DFT results

formula & space group & case & method & remark & result & lab value \\
\hline
YFI2 & P63/mmc & -3% (11-20) biaxial strain & DD-RSH-CAM & - & theoretical minimum direct band gap 4.228 eV & - \\
AuCd4 & I4/mmm & - & hybrid DFT (HSE06) & doubtful: this method may have relaxed the cell to another structure than the given one & volume 20.9 Å^3/atom & - \\
HgPb2I3Cl & Cm & - & MACE-MPA-0 (machine-learned potential) & - & modulus of rigidity (Hill average) 2.87 GPa; aggregate Young's modulus Y (VRH) 7.16 GPa; highest Gamma-point phonon wavenumber of the calculated cell 144.7 1/cm; ν_VRH 0.248; polycrystalline longitudinal elastic wave velocity v_l 1.379 km/s; transverse acoustic velocity v_T in polycrystalline form 0.798 km/s & - \\
FeB-type manganese monoboride & - & - & SevenNet-0 (machine-learned potential) & - & lowest zone-centre optic mode frequency (negative when imaginary) 161.1 1/cm & - \\
PdIn & R-3m & - & PET-OMAD-S (machine-learned potential) & - & volume 17.1 Å^3/atom & - \\
Zr2TiNi & P4/mmm & - & PET-OMat-S (machine-learned potential) & without LO-TO splitting & ω_max(Γ) 241 1/cm & - \\
InSbS & P21/m & - & AM05 & doubtful: it includes the strain energy of another functional's geometry & formation energy -0.30 eV atom⁻¹ & - \\
AlB4N5 & Imm2 & +1% (001) biaxial strain & HSEsol & - & theoretical electronic band gap 4.48 eV & - \\
SrCaS2O8 & P-3m1 & - & hybrid DFT (HSE06) & - & a-axis length 5.287 Å; lattice constant c 7.426 Å; volumetric mass density 2.954 g/cc; average nearest-neighbor distance 1.641 Å & - \\
β-tellurium trioxide & - & [0001] axis strained uniaxially by -1.6% & DD-PBE0 & - & theoretical electronic band gap 3.32 eV & unstrained TeO3 (VF3-type rhombohedral (phase I, beta-TeO3), R-3c): band gap = 3.25 eV (powder) \\
Ti2VBi & P4/mmm & - & PET-OMat-S (machine-learned potential) & - & stiffness matrix element C44 33.74 GPa; ν_VRH 0.335; polycrystalline longitudinal elastic wave velocity v_l 4.426 km/s; transverse acoustic velocity v_T in polycrystalline form 2.207 km/s; Debye temperature from elastic constants 280.9 K & - \\
Mn2CoAl & F-43m & -1.5% (110) biaxial strain & DFT (r2SCAN) & doubtful: the run may have ended in a false, metastable or unconverged electronic or spin state; without LO-TO splitting & ω_max(Γ) 361 1/cm & - \\